First-principles data

[PBEsol+DMFT] ZrTiAs in I4/mmm: long-time d-shell moment in the paramagnet (maximum over sites) = 0.211 μB, instantaneous d-shell moment (maximum over sites) = 1.645 μB, QP mass enhancement = 1.200
[BEEF-vdW] CdNbNi2 in No. 123, fixed CdNbPt2 cell (remark: without LO-TO splitting): highest phonon wavenumber at q = 0 (without LO–TO splitting) = 194 cm⁻¹
[SCAN+rVV10] Ti3MoGe2 in No. 164: near-Fermi-level density of states (DOS, window half-width ≈ 0.2 eV) = 0.678 states/eV per atom
[DFT-PBEsol] ordered In0.25Ga0.75Sb in No. 115: C44 = 32.68 GPa, Poisson's ratio (Hill) = 0.274, empirically predicted hardness H_V = 3.912 GPa, polycrystalline P-wave velocity = 3.852 km/s, polycrystalline shear wave velocity = 2.150 km/s, elastic-constant Debye temperature T_D = 229.3 K
[DFT (r2SCAN)] SrCaNBr in No. 164: atomic volume = 22.4 Å³ per atom
[r2SCAN+D3(BJ)] AgInSiSe4 in No. 82: CBM effective mass = 0.20 m_e
[DFT (r2SCAN)] L1₂-ordered Pt3Ag, (001)-plane biaxial strain: +2.4%, cell clamped out of plane: near-Fermi-level density of states (DOS, window half-width ≈ 0.2 eV) = 0.933 states/eV per atom, average Fermi velocity = 4.148 10⁵ m/s, E_strain = 24.37 meV atom⁻¹, mean in-plane stress (negative in compression) = 9.623 GPa
[PBEsol0] AlB2N3 in No. 119, under 1.5 GPa: calculated lowest direct bandgap = 5.656 eV
[DFT-PBEsol] MgGeN2 in No. 166, biaxially strained by -2% in the (10-10) plane: E_strain = 11.45 meV atom⁻¹, mean in-plane stress (negative in compression) = -9.961 GPa
[vdW-DF] AlGeTe2 in No. 166, fixed InGeTe2 cell: wavenumber of the lowest-lying optical phonon at the Brillouin zone centre (negative if imaginary) = -96.34 cm⁻¹
[rev-vdW-DF2] ZnGa2STe2Se in No. 1, biaxially strained by +1.6% in the (100) plane: E_strain = 3.222 meV atom⁻¹, mean in-plane stress (negative in compression) = 1.010 GPa
[hybrid DFT (HSE06)] LaSc2Ga2N5 in No. 166: calculated VBM–CBM gap = 1.10 eV
[DFT-PBEsol] MgZn4Se5 in I-4: CBM effective mass = 0.11 m_e
[hybrid DFT (HSE06)] SrZn2Ga in No. 166: near-Fermi-level density of states (DOS, window half-width ≈ 0.2 eV) = 0.441 states/eV per atom, average Fermi velocity = 7.007 10⁵ m/s, isotropic shear modulus μ (Hill approximation) = 20.44 GPa, isotropic Young's modulus in the Voigt–Reuss–Hill (VRH) scheme = 52.53 GPa, Poisson's ratio (Hill) = 0.285, polycrystalline P-wave velocity = 3.666 km/s
[HISS+SOC] Sr2AlO3H in No. 107, biaxially strained by -1.5% in the (110) plane: calculated lowest direct bandgap = 6.753 eV
[hybrid DFT (HSE06)] Hf3LiAl2 in P4/mmm: near-Fermi-level density of states (DOS, window half-width ≈ 0.2 eV) = 0.595 states/eV per atom
[PET-OMat-S (machine-learned potential)] Sc2TiSnN in No. 123: C44 = 64.13 GPa, Poisson's ratio (Hill) = 0.272, polycrystalline P-wave velocity = 5.969 km/s, polycrystalline shear wave velocity = 3.339 km/s, elastic-constant Debye temperature T_D = 431.4 K
[DFT (r2SCAN)] FeGe in No. 221: calculated VBM–CBM gap = 0.00 eV; vs expt.: FeGe (hexagonal kagome (CoSn type), P6/mmm): band gap 0 eV (metallic, no gap)
[PET-OMat-S (machine-learned potential)] HfTe in No. 187: atomic volume = 23.6 Å³ per atom
[hybrid DFT (HSE06)] Mg4ZnCdS6 in No. 12, under 10 GPa: calculated lowest direct bandgap = 2.808 eV
[DFT-PBEsol] CaMg2N2O8 in P-3: atomic volume = 11.8 Å³ per atom
[AM05] ScGaAl2N4 in P-42m, -3% uniaxial strain along [001]: atomic volume = 11.6 Å³ per atom
[PET-MAD-S 1.6 (machine-learned potential)] NbCu2Pt in No. 123 (remark: without LO-TO splitting): highest phonon wavenumber at q = 0 (without LO–TO splitting) = 212 cm⁻¹
[MACE-MPA-0 (machine-learned potential)] KRb4CuO2Se in No. 123: C44 = 9.20 GPa, Poisson's ratio (Hill) = 0.284, polycrystalline P-wave velocity = 3.347 km/s, polycrystalline shear wave velocity = 1.838 km/s, elastic-constant Debye temperature T_D = 193.8 K
[hybrid DFT (HSE06)] HfCuGe in No. 187: calculated VBM–CBM gap = 0.00 eV
[hybrid DFT (HSE06)] ordered CaAuAs0.25P0.75 in No. 42: enthalpy of formation = -0.91 eV per atom
[mBJ] ordered AlSb0.5As0.5 in No. 115, m/n superlattice, m = 1, n = 1: CBM effective mass = 0.22 m_e
[rVV10] PtSnS2Se in No. 12 (remark: without LO-TO splitting): highest phonon wavenumber at q = 0 (without LO–TO splitting) = 346 cm⁻¹
[DFT (LDA)] Tl2ZrBr6 in R-3 (remark: doubtful): hole conductivity effective mass (directional harmonic mean) = 0.748 m_e
[PET-OMat-S (machine-learned potential)] ordered Sn2.5Si0.5C in No. 160: wavenumber of the lowest-lying optical phonon at the Brillouin zone centre (negative if imaginary) = 15.30 cm⁻¹
[DFT-PBEsol] ScAl2CNO in No. 166 (remark: doubtful: the gap is so narrow that the bands may be inverted): CBM effective mass = 0.54 m_e
[DFT (r2SCAN)] Sr2NH in P-3m1: atomic volume = 19.7 Å³ per atom